We ran GGA-PBEsol on monoclinic SrLaAgTe3 in P2_1/m and found that its volume per atom is 32.3 Å3/atom.
We ran GGA-PBEsol on monoclinic Sr3RuC4 in C2/m and found that its volume per atom is 18.0 Å3/atom.
We ran MACE-MPA-0 (machine-learned potential) on tetragonal Au8Cu in I4/mmm and found that its volume per atom is 17.5 Å3/atom.
When orthorhombic Cs4Cu3AgO4 in Fmm2 is calculated with MACE-MPA-0 (machine-learned potential), the volume per atom is 26.3 Å3/atom.
We ran MACE-MPA-0 (machine-learned potential) on monoclinic Cr2Cu2SbS6 in C2/m and found that its volume per atom is 21.3 Å3/atom.
We ran PET-OMat-S (machine-learned potential) on InBi2 in P6/mmm and found that its volume per atom is 32.2 Å3/atom.
We ran GGA-PBEsol on tetragonal Y2LuAlN in P4/mmm and found that its volume per atom is 20.4 Å3/atom.
We ran PET-MAD-S 1.6+D3(BJ) (machine-learned potential) on monoclinic Sr4MgZnSb4 in Cm and found that its volume per atom is 32.3 Å3/atom.
Measurements on LaScO3 (Pnma) find a volume of 13.31 Å³/atom (diffraction). We ran GGA-PBEsol on hexagonal LaScO3 (lanthanum scandate) in P-6m2 and found that its volume per atom is 18.3 Å3/atom.
When tetragonal Ti3MnPd4 in P4/mmm is calculated with r²SCAN, the volume per atom is 14.7 Å3/atom.
When monoclinic Zn6Sb3AsO12 in Pc is calculated with SevenNet-0+D3(BJ) (machine-learned potential), the volume per atom is 15.6 Å3/atom.
We ran TM on NbMo3Al4 in I4mm and found that its volume per atom is 15.6 Å3/atom.